DFT results

Q: What does HSE give for ilmenite-type MnCoO₃?
A: The calculated energy gap is 2.48 eV.

Q: What does HSE give for monoclinic Ge₂TiF₈ in C2/m, no. 12?
A: The calculated energy gap is 3.83 eV.

Task: estimate the HISS result for trigonal Hg₃SSe₂ in P3m1, no. 156 (at 8 GPa).
Answer: calculated energy gap 0.48 eV

Task: estimate the HSE result for orthorhombic Sc₂Se₃ in Immm, no. 71 (+1% uniaxial strain along [010], other dimensions held).
Answer: calculated energy gap 1.52 eV
In experiments on unstrained Sc2Se3 (Fddd), the band gap is 2.13 eV.

Q: What does HSE give for orthorhombic Al₅InSb₆ in C222, no. 21?
A: The calculated energy gap is 1.71 eV.

Q: What does TASK give for chalcopyrite AlAgSe₂?
A: The calculated energy gap is 2.78 eV.
Experiment gives it a band gap of 2.55 eV.

Task: estimate the r²SCAN result for Pb2Cd2S3Te in R3m.
Answer: calculated energy gap 0.91 eV

Q: What does HSEsol give for rhombohedral LuCsTeSe in R3m, no. 160?
A: The calculated energy gap is 2.02 eV.